When InGaAlN3 (Cm, monoclinic) (ordering with Cm symmetry, 71% of pairs unlike) is calculated with DFT (PBEsol), the calculated bandgap energy is 1.25 eV.
When 2H-Si0.5Ge0.5 ((10-10) in-plane biaxial strain of +0.8%) is calculated with GFN1-xTB (tight binding), the calculated bandgap energy is 0.37 eV. Experiment gives Si0.5Ge0.5 (alloy, amorphous) an optical gap of 1.45 eV (film, hydrogenated a-Si,Ge:H, about 50 at.% Ge, glow discharge, Tauc plot).
When LaAs2 (Cmce, orthorhombic) is calculated with DFT (PBEsol), the calculated bandgap energy is 0.00 eV.
We ran DFT (PBE) on Ga2AlP2N (P3m1, trigonal) and found that its calculated bandgap energy is 0.00 eV.
We ran DFT (LDA) on CuAu-ordered AlGaAs2 (P-4m2) (+1% uniaxial strain along [100]) and found that its calculated bandgap energy is 0.94 eV.
When ordered FeS0.5Se0.5 (P4/nmm, tetragonal) ((001) in-plane biaxial strain of +3%) is calculated with DFT (PBEsol) (remark: doubtful), the calculated bandgap energy is 0.00 eV.
When Mo3Al (Immm) (+3% shear strain between [010] and [001]) is calculated with DFT (LDA), the calculated bandgap energy is 0.00 eV. In the lab, unstrained Mo3Al (A15, Pm-3n) shows a band gap of 0 eV (a metal, no gap).
We ran PBE0@PBE on beta-quartz SiO2 (uniaxially strained by +0.5% along [0001]) and found that its calculated bandgap energy is 8.13 eV. As measured, unstrained SiO2 (quartz, P3121) has a band gap of 9.0 eV (approximate).
When RbKPb2I6 (P4/mmm) is calculated with DFT (PBE), the calculated bandgap energy is 1.18 eV.
When Ba2SnZrO6 (P4/mmm, tetragonal) is calculated with hybrid DFT (HSE06), the calculated bandgap energy is 3.84 eV. Experiment gives BaZr0.5Sn0.5O3 (alloy, Pm-3m) a band gap of 4.2 eV (UV-vis diffuse reflectance at room temperature).
We ran PBE0 on ordered Si0.5Ge0.25Sn0.25 (Pmm2, orthorhombic) ((001) in-plane biaxial strain of +3%) (remark: doubtful: the step to a band edge, which was taken from another method's bands, may not hold here) and found that its calculated bandgap energy is 1.28 eV.
We ran DFT (PBE) on Fe6Al2C (P4/mmm, tetragonal) and found that its calculated bandgap energy is 0.00 eV.
When Ta6ZrC7 (Immm, orthorhombic) is calculated with DFT (PBEsol), the calculated bandgap energy is 0.00 eV.
We ran DFT (PBE) on HfZrTi2O8 (Pm, monoclinic) and found that its calculated bandgap energy is 2.77 eV.
When Ga2CuSn (Pmm2, orthorhombic) is calculated with DFT (PBEsol), the calculated bandgap energy is 0.00 eV.
When Ba2ZrTiO6 (P4/mmm) is calculated with PBEsol0, the calculated bandgap energy is 4.03 eV. When Ba2ZrTiO6 (alloy, Pm-3m) is measured, the band gap is 3.3 eV (diffuse reflectance).
When In2NP (P-6m2, hexagonal) is calculated with hybrid DFT (HSE06), the calculated bandgap energy is 0.00 eV.
We ran DFT (LDA) on ZnCdC2O6 (R-3, rhombohedral) and found that its calculated bandgap energy is 3.20 eV.
When K3ClI2 (P-3m1, trigonal) is calculated with GW (G0W0 from PBE), the calculated bandgap energy is 6.03 eV.
We ran HSE06@PBE on LiGaAsCl (I212121) (remark: doubtful: the step to a band edge, which was taken from another method's bands, may not hold here) and found that its calculated bandgap energy is 1.88 eV.
When RbH8InN4 (P4/n, tetragonal) ((001) in-plane biaxial strain of +1.5%) is calculated with DFT (PBEsol), the calculated bandgap energy is 2.38 eV.
When cubic ZnS is calculated with HSE06@PBE, the calculated bandgap energy is 3.14 eV. In the lab, ZnS (F-43m) shows a band gap of 3.68 eV (zinc blende, direct, bulk).
When Lu2GaAlO6 (R3) (on the lattice of In2GaAlO6) is calculated with HSEsol, the calculated bandgap energy is 5.80 eV.
We ran hybrid DFT (HSE06) on a nanosheet of GeSnS2Se2 (in-plane strain: +2.4%, biaxial) and found that its calculated bandgap energy is 1.07 eV.
We ran DFT (PBE) on K2NaCl3 (P-3m1, trigonal) (ordering with P-3m1 symmetry, 17% of pairs unlike) and found that its calculated bandgap energy is 4.85 eV.
When cubic PbTiO3 (Pm-3m, cubic) is calculated with HSEsol, the calculated bandgap energy is 2.72 eV.
We ran HSE06@PBE on CdZnSSe (P3m1, trigonal) ((0001) in-plane biaxial strain of -2%) and found that its calculated bandgap energy is 1.25 eV. As measured, Cd0.5Zn0.5S0.5Se0.5 (wurtzite, P63mc) has a band gap of 2.45 eV (film, 300 K, optical transmission).
When TiSnS4 (I-4) (+3% uniaxial strain along [001], other dimensions held) is calculated with DFT (r2SCAN), the calculated bandgap energy is 1.26 eV.
We ran PBE0 on Cs2YAsSe (P-6m2, hexagonal) ((0001) in-plane biaxial strain of +2%) (remark: doubtful: the step to a band edge, which was taken from another method's bands, may not hold here) and found that its calculated bandgap energy is 1.16 eV.
We ran HSE06@PBE on rhombohedral LiNbO3 (R3c, rhombohedral) ((10-10) in-plane biaxial strain of -0.5%) and found that its calculated bandgap energy is 5.45 eV. In the lab, unstrained LiNbO3 (R3c) shows an optical gap of 3.8 eV (single crystal, approximate, absorption edge at 330 nm).
When SnGeSb2Te5 (Cm, monoclinic) (biaxially strained by +2% in the (010) plane, cell otherwise fixed) is calculated with DFT (PBEsol), the calculated bandgap energy is 0.00 eV.
When Cu3Al5 (Pm) (-2.4% biaxial strain in the (001) plane) is calculated with DFT (LDA), the calculated bandgap energy is 0.00 eV.